{"formula": "TaMo₂Pt₂Al₄", "sg": "C222", "case": "4 GPa", "xc": "HSE12s+SOC", "calculated bandgap energy [eV]": 0.00}
{"formula": "Pb₂ZnHgTe₄", "sg": "P2/m", "case": "6 GPa", "xc": "GGA-PBEsol", "atomic volume [Å3/atom]": 26.3}
{"formula": "tetragonal SiS₂", "sg": "I4̄2d", "xc": "HSE06", "atomic volume [Å3/atom]": 22.6, "observed": "volume = 21.34 Å³/atom (diffraction)"}
{"formula": "Al2CS", "sg": "P-4m2", "xc": "AM05", "remark": "doubtful: it includes the strain energy of another functional's geometry", "enthalpy of formation [eV atom⁻¹]": -0.47}